Computed values

At the PET-MAD-S 1.6 (machine-learned potential) level, B1 lithium hydride shows a VRH shear modulus G of 42.05 GPa, a Hill-averaged Young's modulus of 91.40 GPa, a C$_{11}$ of 76.86 GPa, a C$_{12}$ of 16.89 GPa, a C$_{44}$ of 52.73 GPa and a ν$_{VRH}$ of 0.087. When LiH (Fm-3m) is measured, the shear modulus is 36 GPa (isotropic average of measured elastic constants), the Young's modulus is 77.6 GPa (powder, ultrasonic pulse-echo), the C11 is 66.8 GPa (single crystal, 298 K, 7Li isotope, adiabatic), the C12 is 15.4 GPa (single crystal, 298 K, 7Li isotope, adiabatic), the C44 is 42.4 GPa (single crystal, ultrasonic sound velocity) and the Poisson's ratio is 0.08 (polycrystal, 298 K, 7Li isotope, ultrasound).
At the PET-OMAD-S (machine-learned potential) level, intermetallic Ru$_2$CuAl$_6$ in C2/m, #12 shows a VRH shear modulus G of 54.93 GPa, a Hill-averaged Young's modulus of 145.1 GPa, a ν$_{VRH}$ of 0.320, a longitudinal sound speed in the polycrystalline material of 6.031 km s⁻¹, a transverse sound velocity v$_t$ of the polycrystalline aggregate of 3.101 km s⁻¹ and a Debye temperature derived from elastic moduli of 430.9 K.
According to GFN1-xTB (tight binding), fcc copper has a VRH shear modulus G of 17.68 GPa, a Hill-averaged Young's modulus of 49.04 GPa, a C$_{11}$ of 86.32 GPa, a C$_{12}$ of 65.28 GPa, a C$_{44}$ of 25.03 GPa and a ν$_{VRH}$ of 0.387. In experiments on it, the shear modulus is 44 GPa (fcc), the Young's modulus is 120 GPa (hard drawn), the C11 is 170 GPa (fcc, single crystal, 298 K), the C12 is 121.4 GPa (A1, single crystal, 298 K, adiabatic), the C44 is 75.4 GPa (cubic, single crystal, 298 K) and the Poisson's ratio is 0.34 (fcc, 298 K).
According to GGA-PBEsol, the strontium aluminum zirconium oxide SrAl$_2$ZrO$_6$ in P4/mmm, #123 has a VRH shear modulus G of 142.0 GPa, a Hill-averaged Young's modulus of 346.6 GPa, a C$_{11}$ of 381.2 GPa, a C$_{12}$ of 135.1 GPa and a C$_{13}$ of 111.0 GPa.
At the SevenNet-0 (machine-learned potential) level, La2MnCoSi2 in P-4m2 shows a VRH shear modulus G of 21.14 GPa, a Hill-averaged Young's modulus of 57.26 GPa, a C$_{11}$ of 102.1 GPa, a C$_{12}$ of 45.63 GPa, a C$_{13}$ of 57.06 GPa and a C$_{33}$ of 71.79 GPa.
At the MACE-MPA-0 (machine-learned potential) level, GeSi$_5$C$_5$Sn in Cm, #8 shows a VRH shear modulus G of 76.60 GPa, a Hill-averaged Young's modulus of 196.3 GPa, a ν$_{VRH}$ of 0.282, a Vickers hardness predicted by an empirical model of 11.57 GPa, a longitudinal sound speed in the polycrystalline material of 7.782 km s⁻¹ and a transverse sound velocity v$_t$ of the polycrystalline aggregate of 4.290 km s⁻¹.
At the PET-OMat-S (machine-learned potential) level, the sodium germanide NaGe$_5$ in P$\bar{4}$2$_1$m, #113 shows a VRH shear modulus G of 27.66 GPa, a Hill-averaged Young's modulus of 69.17 GPa, a C$_{11}$ of 84.92 GPa, a C$_{12}$ of 39.96 GPa, a C$_{13}$ of 21.99 GPa and a C$_{33}$ of 80.56 GPa.
At the PET-MAD-S 1.6+D3(BJ) (machine-learned potential) level, the indium gallium sulfide InGaS$_2$ in P6$_3$mc, #186 shows a VRH shear modulus G of 19.67 GPa, a Hill-averaged Young's modulus of 49.64 GPa, a C$_{11}$ of 93.57 GPa, a C$_{12}$ of 30.98 GPa, a C$_{13}$ of 12.92 GPa and a C$_{33}$ of 42.53 GPa.
According to SevenNet-l3i5 (machine-learned potential), GeSi11 in P3m1 (on the lattice of SnSi11) has a VRH shear modulus G of 46.71 GPa, a Hill-averaged Young's modulus of 115.7 GPa, a C$_{11}$ of 141.4 GPa, a C$_{12}$ of 44.35 GPa, a C$_{13}$ of 36.86 GPa and a C$_{33}$ of 145.2 GPa.
According to MACE-MPA-0 (machine-learned potential), KLi$_2$PS$_4$ in I$\bar{4}$2m, #121 has a VRH shear modulus G of 15.43 GPa, a Hill-averaged Young's modulus of 39.33 GPa, a C$_{11}$ of 55.41 GPa, a C$_{12}$ of 23.87 GPa, a C$_{13}$ of 19.25 GPa and a C$_{33}$ of 34.98 GPa.
At the SevenNet-l3i5 (machine-learned potential) level, Ga$_4$Al$_2$P$_3$As$_3$ in P3m1, #156 shows a VRH shear modulus G of 33.33 GPa, a Hill-averaged Young's modulus of 85.69 GPa, a C$_{11}$ of 114.7 GPa, a C$_{12}$ of 47.40 GPa, a C$_{13}$ of 35.14 GPa and a C$_{33}$ of 134.4 GPa.
According to PET-OMat-S (machine-learned potential), C15 ScAl$_2$ has a VRH shear modulus G of 71.88 GPa, a Hill-averaged Young's modulus of 169.3 GPa, a C$_{11}$ of 186.9 GPa, a C$_{12}$ of 37.96 GPa and a C$_{44}$ of 70.21 GPa.
According to PET-MAD-S 1.6 (machine-learned potential), the tantalum niobium tungsten carbide Ta$_2$NbWC$_4$ in R3m, #160 has a VRH shear modulus G of 143.8 GPa, a Hill-averaged Young's modulus of 368.4 GPa, a C$_{11}$ of 459.6 GPa, a C$_{12}$ of 165.7 GPa, a C$_{13}$ of 214.0 GPa and a C$_{33}$ of 414.6 GPa.
According to PET-OMAD-S (machine-learned potential), Pb$_3$C$_2$Ge in P3m1, #156 has a VRH shear modulus G of 20.15 GPa, a Hill-averaged Young's modulus of 54.40 GPa, a C$_{11}$ of 92.09 GPa, a C$_{12}$ of 44.64 GPa, a C$_{13}$ of 40.46 GPa and a C$_{33}$ of 108.7 GPa.
According to GGA-PBEsol, the yttrium gallium oxide YGaO$_3$ in C2/m, #12 has a VRH shear modulus G of 54.26 GPa, a Hill-averaged Young's modulus of 145.3 GPa and a harmonic average of the effective mass of holes over crystal directions of 2.117 m₀.
According to PET-OMat-S+D3(BJ) (machine-learned potential), MoSeTe in R3m has a VRH shear modulus G of 35.99 GPa, a Hill-averaged Young's modulus of 89.50 GPa, a C$_{11}$ of 167.1 GPa, a C$_{12}$ of 32.74 GPa, a C$_{13}$ of 21.84 GPa and a C$_{33}$ of 75.82 GPa.